PBEsol, Reuss's bound, as under hydrostatic pressure gives barium magnesium tetrafluoride (BaMgF4) (Cmc21) a bulk modulus K of 57 GPa. Experiment gives it a bulk modulus of 60.65 GPa (orthorhombic, 293 K, adiabatic, Hill average of measured single-crystal constants, ultrasonic pulse). RPA predicts that yttrium hexaboride (YB6) (Pm-3m) (r2SCAN-optimized structure) has a bulk modulus K of 180 GPa. Experiment gives it a bulk modulus of 165.9 GPa (cubic CaB6-type, 300 K, synchrotron X-ray diffraction in diamond anvil cell). r²SCAN+D3, Reuss's bound, as under hydrostatic pressure gives 2H-stannic sulfide a bulk modulus K of 25 GPa. Experimentally, it has a bulk modulus of 27.9 GPa. RPA gives calcium dihydroxide (Ca(OH)2) (P-3m1) (at the r2SCAN+rVV10 geometry) (remark: Reuss's bound; only a stand-in for this quantity) a bulk modulus K of 30 GPa. In experiments on Ca(OH)2 (P-3m1), the bulk modulus is 32.4 GPa (trigonal portlandite (brucite group), single crystal, Brillouin spectroscopy). RPA gives γ-trigermanium tetranitride (Fd-3m) (r2SCAN-optimized structure) a bulk modulus K of 254 GPa. Experimentally, it has a bulk modulus of 322 GPa (laser ultrasonics). PBE predicts that forsterite (dimagnesium silicate) (Pnma) has a bulk modulus K of 118 GPa. In experiments on it, the bulk modulus is 129.5 GPa (forsterite). RPBE predicts that FeTi (Pm-3m) has a bulk modulus K of 181 GPa. r²SCAN+U, Reuss's bound at 300 K predicts that Ca3Cr2Si3O12 (Ia-3d) has a bulk modulus K of 155 GPa. In experiments on it, the bulk modulus is 162 GPa (uvarovite, powder, isothermal, static compression). r²SCAN+rVV10, Reuss's bound, as under hydrostatic pressure gives hexagonal La2O3 (P-3m1) a bulk modulus K of 119 GPa. In experiments on La2O3 (P-3m1), the bulk modulus is 113 GPa (A-type hexagonal). RPA predicts that ScAlO3 perovskite (Pnma) (on the r2SCAN structure) has a bulk modulus K of 227 GPa. When it is measured, the bulk modulus is 232 GPa (orthorhombic perovskite, 298 K). LDA predicts that eulytite-type bismuth orthogermanate has a bulk modulus K of 65 GPa. LDA, Reuss's bound, as under hydrostatic pressure gives delafossite copper(I) chromite a bulk modulus K of 116 GPa. In the lab, it shows a bulk modulus of 156 GPa (delafossite, powder, 298 K, 3rd-order Birch-Murnaghan fit, high-pressure XRD). rev-vdW-DF2 predicts that beta′-ZnCu has a bulk modulus K of 121 GPa. Measurements on ZnCu (Pm-3m) find a bulk modulus of 116.2 GPa (298 K, adiabatic). vdW-DF3-opt2 predicts that Mn2BaP2 (I4/mmm) has a bulk modulus K of 93 GPa. revPBE+D3 predicts that rhombohedral bismuth iron oxide has a bulk modulus K of 109 GPa. When it is measured, the bulk modulus is 100 GPa (powder, synchrotron XRD in a diamond anvil cell at room temperature). optB88-vdW predicts that rocksalt ytterbium(II) sulfide (Fm-3m) has a bulk modulus K of 46 GPa. Experiment gives YbS (Fm-3m) a bulk modulus of 74 GPa. PBE predicts that post-perovskite calcium iridate has a bulk modulus K of 159 GPa. Experiment gives CaIrO3 (Cmcm) a bulk modulus of 180.2 GPa (powder, in situ x-ray diffraction under pressure). r²SCAN0 gives YAG (yttrium aluminium garnet) (Ia-3d) a bulk modulus K of 197 GPa. In the lab, it shows a bulk modulus of 186 GPa (garnet). B3LYP gives cubic nickel disulphide a bulk modulus K of 77 GPa. In the lab, it shows a bulk modulus of 109 GPa (vaesite, linear P-V fit to 4 GPa, static compression). r²SCAN0 predicts that Ta4AlC3 (P63/mmc) has a bulk modulus K of 268 GPa. In experiments on it, the bulk modulus is 261 GPa (powder, anvil cell compression). vdW-DF2 gives sellaite (magnesium difluoride) a bulk modulus K of 95 GPa. Experimentally, MgF2 (P42/mnm) has a bulk modulus of 99.1 GPa. HSEsol predicts that gillespite (FeBaSi4O10) has a bulk modulus K of 93 GPa. Measurements on it find a bulk modulus of 62 GPa (gillespite I (tetragonal), single crystal, isothermal, static compression). B3LYP predicts that wurtzite indium mononitride has a bulk modulus K of 130 GPa. In the lab, it shows a bulk modulus of 125.5 GPa (wurtzite, X-ray diffraction). PBEsol, Reuss's bound, as under hydrostatic pressure gives Na2Mg(CO3)2 (R-3) a bulk modulus K of 66 GPa. Experimentally, it has a bulk modulus of 71.1 GPa (single crystal, synchrotron single-crystal XRD in a diamond-anvil cell to 13.7 GPa).